Calculated properties

[r²SCAN] Li2Ta7C6N2 in C2/m: degree of elongation of the equilibrium particle shape = 1.11, degree of flatness of the equilibrium particle shape = 2.62, percentage area of the main crystallographic form in the equilibrium habit = 55 %, Wulff-averaged surface energy = 1.00 J/m2, 5 nm particle formation energy = -0.604 eV atom⁻¹, sphericity of the Wulff shape = 0.71
[r²SCAN] V3Re4N5 (vanadium rhenium nitride) in P-6m2: ΔHf = -0.60 eV atom⁻¹
[r²SCAN] Sc6Al2N (scandium aluminum nitride) in Fm-3m, (1 1 1) surface: r2SCAN E_ads(H2, molecular) = -0.16 eV
[r²SCAN] PbHfO3 in Pnma: ΔHf = -2.75 eV atom⁻¹
[r2SCAN+rVV10] CdBe3Se4 (cadmium beryllium selenide) in Pmn21, (1 0 0) surface: surface energy σ = 0.53 J/m2
[r2SCAN+rVV10] ordered Ru2ZnSn0.5Ge0.5 in P4/mmm: rigidity modulus = 100 GPa, elastic modulus (E) = 261 GPa
[r²SCAN] L21 Ni2TaAl(2 1 1), nonmagnetic calculation: surface energy σ = 2.51 J/m2
[r2SCAN+rVV10] RaCl2 (radium chloride) in Pnma: rigidity modulus = 13 GPa, elastic modulus (E) = 35 GPa
[G₀W₀@r2SCAN] Ca3WO6 (calcium tungsten oxide) in P21/c: calculated electronic energy gap Eg in the G0W0 approximation = 5.30 eV [experiment: band gap 3.6 eV (powder, diffuse reflectance)]
[r2SCAN+rVV10] TeSe3 in P3121: volume = 28.9 Å3/atom
[r2SCAN+U] CaNi3O6 (calcium nickel oxide) in P6322: rigidity modulus = 57 GPa, elastic modulus (E) = 147 GPa
[HSE06] CsNbO3 (cesium niobium oxide) in Pbcm: calculated band gap Eg = 5.62 eV
[r2SCAN+U] corundum-type Cr2O3: ΔHf = -2.38 eV atom⁻¹ [experiment: formation enthalpy -1139.7 kJ/mol (298 K)]
[r2SCAN+rVV10] Rb9Sc8O16 (rubidium scandium oxide) in Cmmm: volume = 19.9 Å3/atom
[r²SCAN] CuGe4Te4(2 1 1) in P-43m: surface energy σ = 0.06 J/m2
[r²SCAN] SrMoN2 in P63/mmc, (10-12) surface: surface energy σ = 1.08 J/m2
[G₀W₀@r2SCAN] MgBe2N2 in P-3m1: calculated electronic energy gap Eg in the G0W0 approximation = 6.24 eV
[r²SCAN] Al3BC in Ibca: volume = 12.1 Å3/atom
[r2SCAN+rVV10] BaHfSe2S in Pnma: volume = 26.4 Å3/atom
[HSEsol] Ca5Ag12CdTe12 (calcium silver cadmium telluride) in P-31m: ΔHf = -0.73 eV atom⁻¹
[r²SCAN] ZrFeGe2 (zirconium iron germanide) in Pbam, (0 0 1) surface: surface energy σ = 1.33 J/m2
[r2SCAN0] Sr3Y8CuF32 (strontium yttrium copper fluoride) in Cm (remark: the magnetic order is undecided): magnetic moment per atom = 0.02 μB per atom
[r²SCAN] intermetallic MoPt2(1 1 0) in Immm: workfunction = 5.24 eV
[r²SCAN] CaNiGe (calcium nickel germanide) in P4/nmm, (0 0 1) surface, nonmagnetic calculation: surface energy σ = 0.51 J/m2
[r²SCAN] intermetallic PtAu2 in P-3m1: ΔHf = 0.01 eV atom⁻¹
[r²SCAN] YScZrPbB3N in P-6m2: volume = 14.2 Å3/atom
[HSE06] Sr2Bi2O5 (strontium bismuth oxide) in Pnma: volume = 19.2 Å3/atom
[r2SCAN+rVV10] Sr5Nb2O10 (strontium niobium oxide) in P21: ΔHf = -3.17 eV atom⁻¹
[r²SCAN] GdTiTaO6 (gadolinium titanium tantalum oxide) in P21/c: energy above the lowest-energy combination of other phases = 9 meV/atom
[r²SCAN] Ho2ScOs7B2 (holmium scandium osmium boride) in R3m: ΔHf = -0.33 eV atom⁻¹
[r²SCAN] HfZr3C4 in R-3m: magnetic moment per atom = 0.00 μB per atom
[r²SCAN] SrZnSi (strontium zinc silicide) in P63/mmc: mass per unit volume = 4.21 g/cm³, energy above the lowest-energy combination of other phases = -58 meV/atom, cohesion energy = 3.16 eV atom⁻¹, electronic density of states at the Fermi level N(EF) = 0.17 per eV per atom [experiment: density 4.13 g/cm³ (Ni2In type, direct density measurement)]